| Formula | Symmetry | System | Method | Remark | Result | lab value |
|---|---|---|---|---|---|---|
| LiGdPtGe2 | I-4m2 | - | DFT-r2SCAN | without LO-TO splitting | highest-frequency Γ mode without LO–TO splitting 418 cm^-1 | - |
| In3Ga2AlP2As4 | P1 | - | DFT-PBEsol | - | formation enthalpy -0.27 eV/atom | - |
| scandium yttrium selenide (ScYSe3) | #11 | - | DFT-PBEsol | - | average electron effective mass 0.83 m_0 | - |
| As4GeHg2Si | #121 | - | BEEF-vdW | - | density of electronic states g(E) within roughly 0.2 eV on either side of the Fermi level 0.299 states/eV per atom | - |
| InBN2 | P-4m2 | - | HSEsol | - | calculated minimum direct band gap 1.999 eV | - |
| Al2GeMgN4 | #121 | biaxially strained by +1.5% in the (100) plane | DFT-r2SCAN | - | E(ε) − E(0) 3.883 meV atom⁻¹; mean in-plane stress (negative in compression) 3.828 GPa | - |
| sodium barium phosphide (Na4BaP2) | #166 | - | PET-OMat-S+D3(BJ) (machine-learned potential) | - | B_0 32 GPa | - |
| stannite-type Cu2HgSnTe4 | - | shear strain of +0.75% between the [110] and [001] directions | DFT-r2SCAN | - | ⟨d_NN⟩ 2.642 Å; minimum first-shell distance around Hg 2.847 Å; longest Hg–X distance (X = first-shell neighbor) 2.847 Å | - |
| Mg-Cu-Pt-Zn compound MgCuPtZn3 | #38 | - | SevenNet-l3i5 (machine-learned potential) | - | average volume per atom 16.0 Å3/atom | - |
| InGaS3 | Cmc21 | +0.75% biaxial strain in the (010) plane | PET-OMat-S+D3(BJ) (machine-learned potential) | - | average volume per atom 22.4 Å3/atom | - |
| rock-salt ScN | Fm-3m | +1.5% uniaxial strain along [111] | DFT-HSE06 | - | lowest zone-centre optic mode frequency (negative when imaginary) 299.5 cm^-1 | - |
| Ruddlesden–Popper O7Sr3Ti2 | - | biaxially strained by -1.6% in the (001) plane | DFT-PBEsol | - | E(ε) − E(0) 6.727 meV atom⁻¹; mean in-plane stress (negative in compression) -5.487 GPa | - |
| 2H-ScCuO2 | P63/mmc | +2% uniaxial strain along [0001], other dimensions held | DFT-PBEsol | - | lowest zone-centre optic mode frequency (negative when imaginary) 60.47 cm^-1; mean electronic dielectric constant ε_∞ 6.075; static refractive index n(0) averaged over directions 2.465; birefringence Δn (n_e − n_o) -0.148 | - |
| aluminum phosphate | #82 | - | DFT-PBEsol | doubtful | linear thermal expansion coefficient perpendicular to the c axis at 300 K 36.48 ppm/°C; linear thermal expansion coefficient parallel to the c axis at 300 K -28.44 ppm/°C | AlPO4 (P3121): linear thermal expansion coefficient = 15.9 10⁻⁶/K (in the basal plane, 298 K, lattice parameters against temperature); AlPO4 (α-berlinite, P3121): linear thermal expansion coefficient = 10.68 10⁻⁶/K (along c, undoped) |
| barium gold copper phosphide (Ba2AuCuP2) | #187 | - | PET-OMat-S (machine-learned potential) | - | B_0 59 GPa | - |
| CGe3Si6 | #8 | +1.5% strain applied along the [001] axis | r²SCAN+rVV10 | - | average volume per atom 18.9 Å3/atom | - |
| wolframite-type indium tantalate | - | +1% biaxial strain in (001), no Poisson relaxation | HSE12s | - | lowest zone-centre optic mode frequency (negative when imaginary) 110.4 cm^-1 | - |
| Al2Ga2S3Sr2Te5 | #1 | - | PET-MAD-S 1.6 (machine-learned potential) | - | polycrystalline transverse sound velocity 1.931 km/s; Θ_D (elastic) 205.5 K | - |
| AlB2-type tantalum diboride | #191 | biaxially strained by -1.2% in the (10-10) plane | DFT-PBEsol | - | density of electronic states g(E) within roughly 0.2 eV on either side of the Fermi level 0.324 states/eV per atom; average Fermi velocity 8.891 10⁵ m/s; E(ε) − E(0) 5.491 meV atom⁻¹; mean in-plane stress (negative in compression) -8.394 GPa | - |
| VMo2TaS8 | Pmm2 | +3% shear strain between [010] and [100] | r²SCAN+D3(BJ) | - | lowest zone-centre optic mode frequency (negative when imaginary) 25.49 cm^-1 | - |
| Cs2PdH6 | Fm-3m | - | WC | - | calculated minimum direct band gap 3.507 eV | - |
| Ni-Pt-Ag-Bi compound Ni2PtAg3Bi6 | #148 | - | AM05 | - | density of electronic states g(E) within roughly 0.4 eV on either side of the Fermi level 0.407 states/eV per atom | - |
| BaSrSi4 | Immm | - | DFT-PBEsol | without LO-TO splitting | highest-frequency Γ mode without LO–TO splitting 425 cm^-1 | - |
| Ba-Pd-Ga compound BaPd2Ga | #166 | - | DFT (LDA) | - | average volume per atom 22.2 Å3/atom | - |